DFT results

cristobalite-like GeSe2 (space group I-42d) was studied in PBEsol, where its density equals 4.798 g/cm³, its mean distance to the nearest neighbour equals 2.375 Å, its lattice constant a equals 5.755 Å, its lattice constant c equals 9.639 Å and its mean distance from the Se site to its 2 nearest neighbours equals 2.375 Å. Experimentally, it has a = 5.731, c = 9.691 Å (powder X-ray diffraction). Experimentally, GeSe2 (amorphous) has a density of 4.22 g/cm³. Within r2SCAN, TaRhPt (space group P63/mmc, No. 194) is found to have a density of 16.85 g/cm³, a mean distance to the nearest neighbour of 2.630 Å, a lattice constant a of 4.462 Å, a lattice constant c of 5.476 Å and a mean distance from the Pt site to its 11 nearest neighbours of 2.792 Å. Li2GeS3 (space group Imm2, No. 44) was studied in HSE06, where its density equals 2.510 g/cm³, its mean distance to the nearest neighbour equals 2.259 Å, its lattice constant a equals 3.690 Å, its lattice constant b equals 11.54 Å, its lattice constant c equals 5.680 Å and its mean distance from the S site to its 4 nearest neighbours equals 2.363 Å. BaMgCu2 (space group R-3m, No. 166) was studied in r2SCAN, where its density equals 4.824 g/cm³, its mean distance to the nearest neighbour equals 2.763 Å, its lattice constant a equals 4.540 Å, its lattice constant c equals 16.70 Å and its mean distance from the Cu site to its 10 nearest neighbours equals 2.993 Å. Within r2SCAN, AlB3N3P (space group R3m) is found to have a density of 3.217 g/cm³, a mean distance to the nearest neighbour of 1.609 Å, a lattice constant a of 2.871 Å, a lattice constant c of 28.72 Å and a mean distance from the P site to its 3 nearest neighbours of 1.851 Å. BSi2Sb (space group I-42d, No. 122) was studied in r2SCAN, where its density equals 4.230 g/cm³, its mean distance to the nearest neighbour equals 2.189 Å, its lattice constant a equals 5.344 Å, its lattice constant c equals 10.38 Å and its mean distance from the Sb site to its 4 nearest neighbours equals 2.593 Å. Within r2SCAN+rVV10, GaBr2I (space group C2/m, No. 12) is found to have a density of 4.507 g/cm³, a mean distance to the nearest neighbour of 2.808 Å, a lattice constant a of 10.58 Å, a lattice constant b of 4.407 Å, a lattice constant c of 5.688 Å and a β of the conventional cell of 97.93 °. Ta2Al3In (space group Fmmm) was studied in r2SCAN, where its density equals 6.982 g/cm³, its mean distance to the nearest neighbour equals 2.779 Å, its lattice constant a equals 5.585 Å, its lattice constant b equals 9.581 Å, its lattice constant c equals 9.914 Å and its mean distance from the In site to its 6 nearest neighbours equals 2.827 Å.